First-principles data

| crystal | space group | system | functional | remark | result | measured |
|---|---|---|---|---|---|---|
| Au3Ag | C2/m | (0 1 0)-oriented surface, 5.7 Å thick | PW91 | - | work function φ 4.50 eV | - |
| Ti2SiGe | Pmma | - | DFT (r2SCAN) | - | average DOS within approximately ±0.4 eV of the Fermi level 0.480 states/eV per atom | - |
| NaLiTaNbO6 | R3 | - | MACE-MPA-0 (machine-learned potential) | - | elastic Debye temperature θD 373.4 K | - |
| gallium | R-3m | (0001)-oriented surface, 6.1 Å thick | DFT (r2SCAN) | - | average DOS within approximately ±0.2 eV of the Fermi level 0.413 states/eV per atom | - |
| ScGaAlN3 | P3m1 | (11-20)-oriented surface, 9.7 Å thick | DFT-PBEsol | - | average nearest-neighbor distance ⟨dNN⟩ 1.906 Å; slab thickness d between the centres of the outermost atoms 8.500 Å; smallest interatomic separation 1.811 Å | - |
| gallium(III) oxide | - | (0001)-oriented film, ~9 Å thick, outermost Ga replaced by Lu | DFT-PBE | doubtful | thickness d from the bottommost to the topmost atom 8.084 Å; substituent–host nearest-neighbor distance in the film 1.983 Å | - |
| AlGaTeSe | - | nanosheet | DFT (r2SCAN) | doubtful: it includes the strain energy of another functional's geometry | heat of formation -0.59 eV atom⁻¹ | - |
| HfSiC2 | R3m | - | rSCAN | - | calculated largest energy gap near the Fermi level 1.572 eV; calculated HOMO-LUMO energy gap ΔEHL 1.572 eV | - |
| GeSi2N4 | Cc | neutral N interstitial, 28-atom cell | SCAN | - | total spin magnetic moment of the cell 1 Bohr magnetons; maximum local spin moment 0.348 Bohr magnetons | - |
| L12 TiPt3 | Pm-3m | (1 1 1)-oriented surface, 9.0 Å thick | optB88-vdW | - | work function φ 5.46 eV | work function = 5.02 eV (single crystal, (111) face, ultraviolet photoelectron spectroscopy) |
| InGaPSb | R3m | - | HSE06+D3(BJ) | - | calculated HOMO-LUMO energy gap ΔEHL 0.000 eV | - |
| Li2CuO2 | Immm | - | DFT (r2SCAN) | - | maximum local spin moment 0.597 Bohr magnetons | ordered moment = 0.96 μB (for Cu, with the whole moment ascribed to copper, at 1.5 K, by neutron diffraction, on a powder) |
| Al3As2Sb | P3m1 | neutral point defect As_Sb (site 2 of 2), vs. pure elements, 36 atoms/cell | PET-OMat-S (machine-learned potential) | - | formation energy -0.85 eV | - |
| rhombohedral chromium(III) chloride | - | neutral point defect V_Cl, 32-atom supercell, Cl-rich conditions | MACE-MPA-0 (machine-learned potential) | doubtful: it includes the strain energy of another functional's geometry | formation energy 2.36 eV | - |
| Os4GeSn3 | R3 | - | AM05 | - | volume 16.5 Å³/atom | - |
| Na3LiI4 | P-43m | - | DFT-PBE | - | calculated largest energy gap near the Fermi level 3.853 eV; calculated HOMO-LUMO energy gap ΔEHL 3.853 eV | - |
| CaIrSi3 | I4mm | point defect Ga_Si (5-fold site), sublattice concentration 1/15 | optB88-vdW | - | average DOS within approximately ±0.4 eV of the Fermi level 0.368 states/eV per atom | - |
| Sn4SO3 | - | sheet | SevenNet-0 (machine-learned potential) | - | heat of formation -0.99 eV atom⁻¹ | - |
| nickel selenide | P4/nmm | nanosheet, 1-layer slab | PET-OMat-S (machine-learned potential) | doubtful: it includes the strain energy of another functional's geometry | heat of formation -0.19 eV atom⁻¹ | - |
| WMoS4 | Pm | nanosheet, 2 ML | HSE06@PBE | - | calculated energy gap 1.78 eV | WMoS4 (alloy, P63/mmc): band gap = 2.2 eV (1 layer, 300 K, scanning tunnelling spectroscopy) |
| L12 VPt3 | - | point defect Fe_V, sublattice concentration 1/8 | DFT-PBE | - | average DOS within approximately ±0.4 eV of the Fermi level 1.091 states/eV per atom; spin polarization ratio near the Fermi energy 43.56 %; total spin magnetic moment of the cell 12.76 Bohr magnetons; maximum local spin moment 3.332 Bohr magnetons | - |
| CsKSe | F-43m | (1 1 0)-oriented surface, 11.3 Å thick | SevenNet-0 (machine-learned potential) | - | surface energy γ 0.14 J m⁻² | - |
| Y2Sc2InN5 | C2/m | (1 0 0)-oriented surface, 19.1 Å thick | DFT-PBEsol | - | work function φ 3.35 eV | - |
| ZrSnS4 | P2/m | - | r2SCAN+D3(BJ) | - | calculated Eg^dir 0.986 eV | - |
| hafnium titanate | Pmc2_1 | neutral point defect V_Hf, 24-atom host supercell | DFT-PBEsol | - | mean outward NN displacement Δr around the defect -0.254 Å; maximum atomic displacement in the host lattice 1.766 Å | - |
| β-GaAlO3 | - | (0 0 1)-oriented surface, 22.0 Å thick | DFT (LDA) | - | surface energy γ 2.40 J m⁻² | - |
| InGaSb2 | P3m1 | point defect Se_Sb (next to 3 Ga and 1 In), doped with 25% selenium | SCAN | - | calculated HOMO-LUMO energy gap ΔEHL 0.000 eV | - |
| YSc2InN4 | I4/mmm | (100) surface, 11.6 Å film | hybrid DFT (HSE06) | - | calculated energy gap 2.02 eV | - |
| Zr3Ni3Sb4 | I-43d | neutral point defect Sb_i, vs. pure elements, 40 atoms/cell | r2SCAN+rVV10 | - | formation energy 4.80 eV | - |
| ZnCdSnO4 | Pmc2_1 | - | DFT (r2SCAN) | - | heat of formation -1.58 eV atom⁻¹ | - |
| PtSiS | P2_13 | neutral point defect V_Si, vs. pure elements, 24 atoms/cell | PET-MAD-S 1.6 (machine-learned potential) | - | formation energy 3.95 eV | - |
| chalcopyrite ZnSiAs2 | I-42d | neutral As-on-Zn antisite, 32-atom cell | DFT-PBE | - | calculated HOMO-LUMO energy gap ΔEHL 0.000 eV | - |